DFT results

SiHCl3 (No. 173) (P = 2 GPa) was studied in rVV10, where its theoretical band gap equals 5.35 eV.

Within PET-OMat-S (machine-learned potential), Co2WSi3 (No. 115) is found to have a formation energy of -0.32 eV atom⁻¹.

Within HISS, Zr3Co3Zn2Hg (Amm2) (-4.5% biaxial strain in the (001) plane) is found to have a theoretical band gap of 0.00 eV.

RaCrS2 (No. 129) was studied in GGA-PBEsol, where its elastic constant C13 equals 18.09 GPa, its elastic constant C33 equals 109.1 GPa, its elastic constant C44 equals 17.09 GPa, its largest on-site spin moment equals 3.400 μ_B, its magneto-crystalline anisotropy energy per atom (positive values indicate an easy axis) equals 0.111 meV/atom and its MAE per unit volume (positive for easy-axis anisotropy) equals 0.739 MJ/m³.

Mn5PtCo6 (No. 65) was studied in mBEEF, where its spin polarization around the Fermi energy equals 14.03 % and its largest on-site spin moment equals 3.500 μ_B.

Ru2Ni3Al3Si2 (Amm2) (+3% biaxial strain in the (001) plane, other dimensions held) was studied in GGA-PBEsol, where its electronic DOS in a window of about ±0.2 eV centered on the Fermi energy equals 0.334 states/eV per atom, its strain energy per atom equals 30.63 meV/atom and its mean in-plane stress σ∥ (positive = tensile) equals 12.63 GPa.

TaNb2Cr2N5 (No. 44) was studied in HSE, where its electronic DOS in a window of about ±0.2 eV centered on the Fermi energy equals 0.296 states/eV per atom, its spin polarization around the Fermi energy equals -9.94 % and its largest on-site spin moment equals 2.586 μ_B.

Within HSE, CdIn2SnAs3P (Cm) (Cm order with 50% unlike pairs) (remark: doubtful: it includes the strain energy of another functional's geometry) is found to have a relative energy vs. the Cm ordering with 67% heteroatomic pairs of 13.93 meV/atom.

Within GGA-PBEsol, PbHg2BeTe4 (No. 160) is found to have a formation energy of -0.10 eV atom⁻¹.

Within vdW-DF-cx, Cu2CdS4 (No. 88) is found to have an electronic DOS in a window of about ±0.4 eV centered on the Fermi energy of 0.372 states/eV per atom.

Within HSE12s, WPd6Au2 (No. 12) is found to have a theoretical band gap of 0.00 eV.

Within r²SCAN, Gd3Al5O12 (gadolinium aluminum garnet) (No. 230) is found to have a Voigt-Reuss-Hill Poisson ratio ν_VRH of 0.254, a polycrystalline longitudinal elastic wave velocity vl of 7.429 km s⁻¹, an aggregate shear-wave velocity VS of 4.266 km s⁻¹ and a ΘD (elastic) of 632.5 K.

Within r²SCAN, Pb4CdTe5 (No. 139) ((001)-plane biaxial strain: +2%, cell clamped out of plane) is found to have a strain energy per atom of 8.377 meV/atom and a mean in-plane stress σ∥ (positive = tensile) of 1.930 GPa.

Within vdW-DF, RuO4 (ruthenium tetroxide) (No. 15) (-1% equibiaxial strain in (100)) is found to have an average electron effective mass of 2.39 m_0.

Within mBEEF, ZnS (Cmcm) is found to have a theoretical band gap of 0.83 eV. When ZnS (phase not stated) is measured, the band gap is 3.54 eV (bulk).

NaTaI6 (C2/m) was studied in DFT-LDA (remark: doubtful: it includes the strain energy of another functional's geometry), where its formation energy equals -1.05 eV atom⁻¹.

Within DFT-LDA, Ta2TiNb3C6 (No. 156) is found to have an electronic DOS in a window of about ±0.4 eV centered on the Fermi energy of 0.462 states/eV per atom.

Within GFN1-xTB (tight binding), GaAl3P3As (No. 160) (in the GaAl3P3Sb lattice) is found to have a G_VRH of 31.63 GPa, a VRH-averaged elastic modulus E of 79.89 GPa, an elastic constant C11 of 102.0 GPa, an elastic constant C12 of 34.64 GPa, an elastic constant C13 of 29.92 GPa and an elastic constant C33 of 112.2 GPa.

Within HSE06+D3(BJ), C2I4O2Pt2 (No. 15) (P = 1 GPa) is found to have a volume of 25.5 Å^3/atom.

Within HSE12s, YO2 (No. 12) is found to have an optical absorption threshold at 10 per micron of 6.729 eV, a reflectance at 589 nm of 9.201 %, an optical constant n at 589 nm of 1.871, an Im(ñ) at 589 nm of 0.000, an optical constant n at 193 nm of 2.254 and an Im(ñ) at 193 nm of 0.003.

BaAu2F12 (P-4m2) was studied in r2SCAN+D3(BJ), where its formation energy equals -1.68 eV atom⁻¹.

CaAgSb (No. 62) (+0.5% equibiaxial strain in (001)) was studied in GGA-PBEsol, where its volume equals 24.1 Å^3/atom. Measurements on unstrained CaAgSb (Pnma) find a volume of 24.75 Å³/atom (diffraction).

Within MS2, Rb2SrCdSb2 (No. 115) (remark: doubtful) is found to have an orientationally averaged effective hole mass (harmonic average) of 0.669 m_0.

Ag2CdHg3Ga2S8 (No. 1) (P = 8 GPa) was studied in r²SCAN, where its density ρ equals 6.646 g cm⁻³, its mean distance to the closest neighbouring atom equals 2.311 Å and its mean Hg-site bond distance (CN = 4) equals 2.515 Å.

Within r2SCAN+rVV10, NbSnPtTe6 (No. 146) is found to have a volume of 29.2 Å^3/atom.

SrCa2As2 (No. 164) was studied in GGA-PBEsol, where its bulk modulus B0 equals 39 GPa.

NaGaTe2 (No. 115) was studied in GGA-PBEsol, where its median photon energy of the optical transitions equals 4.044 eV.

Within GGA-PBEsol, Ba2InGaO5 (No. 8) (+0.5% equibiaxial strain in (001)) is found to have a volume of 15.9 Å^3/atom.

Within PET-OMAD-S (machine-learned potential), Cd3Se2S (Pm) is found to have a volume of 27.0 Å^3/atom.

Cr2Te2BrI (No. 25) (opposite spins on successive (010) layers) was studied in HSE, where its total magnetic moment per atom equals 0.02 μ_B/atom.

Within rVV10, B2 uranium monobismuthide is found to have a ΘD (elastic) of 148.1 K.

Within r²SCAN, monoclinic SrBiO3 (+1.5% equibiaxial strain in (010)) is found to have a theoretical minimum direct band gap of 1.401 eV.